Simulation summary

When Be2ScN2Cl (P-6m2) is calculated with r²SCAN, the computed bandgap is 0.6 eV.
We ran LDA on ordered Sn₀.₅Si₀.₅C (#186) (+4.5% shear strain between [1-100] and [0001]) (remark: doubtful) and found that its electron effective mass is 0.32 m0.
We ran GGA-PBEsol on wurtzite BeS (P63mc) and found that its V/N is 14 Å^3/atom.
We ran PET-MAD-S 1.6 (machine-learned potential) on ordered Sc₀.₅In₀.₅N (#166) and found that its lowest ω_opt(Γ) (< 0 if imaginary) is 104.7 1/cm.
We ran r²SCAN on LiSrMn2F8 (I422) and found that its magnetic moment is 0.0 μB/atom.
When NaCrP2S7 (C2) is calculated with GGA-PBEsol, the magnetic moment is 0.3 μB/atom.
When MnCo₃ (#10) is calculated with GGA-PBEsol (remark: doubtful: it includes the strain energy of another functional's geometry), the formation energy is 0.1 eV atom⁻¹.
When Cu₂Ga₂SSe₃ (#5) is calculated with HSE, the computed smallest valence-to-conduction band gap at the same k-point is 1.301 eV. In the lab, CuGaS0.5Se1.5 (alloy, I-42d) shows a band gap of 1.87 eV (experimental value quoted from Samanta).